Simulation summary

compound  symmetry  case  theory  result  expt.
CdSe  Fm-3m  at 0.5 GPa  GGA-PBEsol  elastic constant C44 25.29 GPa; Poisson's ratio (Hill average) 0.317; longitudinal speed of sound in a polycrystal 4.012 km/s; transverse speed of sound in a polycrystal 2.075 km/s; elastic Debye temperature 246.0 K  CdSe (P63mc) at ambient pressure: Poisson's ratio = 0.37, longitudinal speed of sound = 3.57 km/s (single crystal, low temperature, resonant Brillouin scattering), transverse speed of sound = 1.622 km/s (polycrystal, 295 K, ultrasonic pulse-echo), Debye temperature = 181 K
PbSr3S4  P4/mmm, #123  -  rSCAN  energy of formation -2.01 eV per atom  -